monoclinic ordered InP0.75As0.25 [Cm] by PBEsol -> GH 30.79 GPa, Young's modulus (Voigt–Reuss–Hill average) 79.59 GPa, Poisson's ratio (Voigt–Reuss–Hill average) 0.292, empirical-model Hv 4.650 GPa, speed of sound (longitudinal, polycrystalline) 4.583 km/s
tetragonal K3TiF7 [P4/mbm] by HSE06 -> calculated Eg^dir 5.067 eV
tetragonal HfSi5N8 [I-4] by PET-MAD-S 1.6 (machine-learned potential) -> elastic tensor component C44 137.5 GPa, Poisson's ratio (Voigt–Reuss–Hill average) 0.326
orthorhombic Pb2Si [Imm2] by PBEsol -> formation enthalpy 0.44 eV/atom
Li2Co3NbO8 [P63mc] by PBE+U -> formation enthalpy -1.99 eV/atom
cubic Ni (nickel) [Fm-3m] by PBEsol -> net spin moment 0.62 Bohr magnetons per atom; vs lab value: saturation moment per atom 0.616 μB (extrapolated to 0 K)
Ni3Fe [R-3m], at 6 GPa by SevenNet-0 (machine-learned potential) -> volume 10.4 Å³ per atom; vs lab value: Ni3Fe (Pm-3m) at ambient pressure: volume 11.14 Å³/atom (diffraction)
cubic perovskite calcium hafnate by PET-OMAD-S (machine-learned potential) -> volume 13.4 Å³ per atom
tetragonal K2HgTiTe4 [I-42m], -1.5% biaxial strain in the (001) plane by MACE-MPA-0+D3(BJ) (machine-learned potential) (remark: without LO-TO splitting) -> top zone-centre optical mode 251 cm^-1
tetragonal Ga3As2Sb [I-4m2] by PBE (remark: doubtful: the gap is so narrow that the bands may be crossed or inverted) -> calculated Eg^dir 0.071 eV
6H-cadmium iodide [P-3m1] by PBE+D3(BJ) -> a-axis length 4.248 Å, c-axis lattice parameter 20.52 Å, theoretical density 5.691 g cm⁻³, mean distance to the closest neighbouring atom 3.002 Å; vs lab value: a = 4.24, c = 20.52 Å (P-3m1 polytype with c = 20.52 A); CdI2 (α, hexagonal): density 5.67 g/cm³ (303 K)
Mo7CrN8 [Cm], -1.5% biaxial strain in the (001) plane by PET-OMat-S (machine-learned potential) -> E_strain 5.891 meV/atom, average in-plane normal stress (+ tensile, − compressive) -7.651 GPa
tetragonal Y2ScGaN4 [P4mm] by PBEsol (remark: without LO-TO splitting) -> top zone-centre optical mode 731 cm^-1
SnC [P63mc] by LDA (remark: doubtful: the pseudopotential, basis or grid may have caused an error) -> calculated electronic band gap 1.83 eV
hexagonal CaCuP [P6_3/mmc], +1.5% uniaxial strain along [0001] by r2SCAN -> volume 18.5 Å³ per atom
orthorhombic InBPAs [Pmm2] by PET-OMat-S (machine-learned potential) (remark: without LO-TO splitting) -> top zone-centre optical mode 580 cm^-1